DFT results

Crystal, Theory, Volume per atom [A^3/atom], lab value
L10 VRh, r2SCAN+rVV10, 13.3, volume 13.58 Å³/atom (diffraction)